First-principles data

We ran DFT-PBEsol on Mo1 O6 W1 (No. 103) (ε_[001] = -1.5%, uniaxial) and found that its volume is 13 Å³ per atom. We ran DFT-r2SCAN on Al1 N5 Nb4 (No. 12) (ε_biax = -2% in the (100) plane) and found that its volume is 10 Å³ per atom. When Pb1 Pd1 Sr4 (No. 31) (ε_[010] = -3.6%, uniaxial) is calculated with PET-MAD-S 1.6 (machine-learned potential), the volume is 35 Å³ per atom. When hexagonal ZnTe (No. 186) is calculated with DFT-PBEsol, the volume is 28 Å³ per atom. In experiments on it, the volume is 27.59 Å³/atom (diffraction). We ran PET-OMAD-S (machine-learned potential) on As1 Br1 Ca1 Mg1 (No. 25) (pressure: 2 GPa) and found that its volume is 23 Å³ per atom. We ran DFT-PBE on O6 Pb2 Sb1 Sc1 (No. 225) (ε_biax = -1.5% in the (111) plane) (remark: doubtful: the cells may differ in a second way, such as a distortion that only some of them made, so their differences needn't come from the stated change) and found that its volume is 14 Å³ per atom. We ran GFN1-xTB (tight binding) on Ge5Si3 (P3m1) (-1.2% uniaxial strain along [0001]) and found that its volume is 23 Å³ per atom. When As1 Ga2 In2 Sb3 (No. 160) is calculated with DFT-PBEsol, the volume is 30 Å³ per atom. When Co1 Ni4 Si10 (No. 71) is calculated with PET-OMat-S (machine-learned potential), the volume is 13 Å³ per atom. When Bi3 Sb5 (No. 8) (Cm-type order, 58% pairs of dissimilar atoms) is calculated with DFT-PBE, the volume is 34 Å³ per atom. We ran DFT-PBE on Ge1 Sc2 Se1 Te3 (No. 44) (ε_[010] = +0.8%, uniaxial) and found that its volume is 28 Å³ per atom. We ran DFT-PBE on Mn2AuZn (P4/mmm) (-0.75% uniaxial strain along [001]) and found that its volume is 15 Å³ per atom. When CaF2-type NiSi2 is calculated with MACE-MPA-0 (machine-learned potential), the volume is 13 Å³ per atom. Experimentally, it has a volume of 13.17 Å³/atom (diffraction). When O3-NaTiO2 (No. 166) is calculated with DFT-PBEsol, the volume is 10 Å³ per atom. When SrGa2 (P6/mmm) is calculated with DFT-r2SCAN, the volume is 26 Å³ per atom. When Ga2 In1 N3 (No. 36) (ε_[100] = -1%, uniaxial) is calculated with GFN1-xTB (tight binding), the volume is 14 Å³ per atom. When CuNiSn (I4/mmm) is calculated with DFT-PBE, the volume is 15 Å³ per atom. We ran PET-OMat-S (machine-learned potential) on cubic perovskite SrTiO3 (pressure: 4.5 GPa) and found that its volume is 12 Å³ per atom. Measurements on SrTiO3 (Pm-3m) at ambient pressure find a volume of 11.91 Å³/atom (diffraction). We ran DFT-r2SCAN on C2 Gd1 (No. 139) (remark: not the ground state) and found that its volume is 14 Å³ per atom. When S7 Se1 Sn4 (No. 160) (ε_biax = -2.4% in the (10-10) plane) is calculated with PET-MAD-S 1.6 (machine-learned potential), the volume is 23 Å³ per atom. We ran PET-OMAD-S (machine-learned potential) on Al1 Ga2 N3 (No. 186) and found that its volume is 11 Å³ per atom. We ran DFT-PBEsol on Bi4 La2 Ni1 Zn1 (No. 115) (pressure: 4 GPa) and found that its volume is 24 Å³ per atom. We ran PET-OMAD-S (machine-learned potential) on Lu2 Sc2 Si3 (No. 187) and found that its volume is 25 Å³ per atom. When Ag1 Cu5 I6 (No. 6) is calculated with DFT-PBE, the volume is 29 Å³ per atom.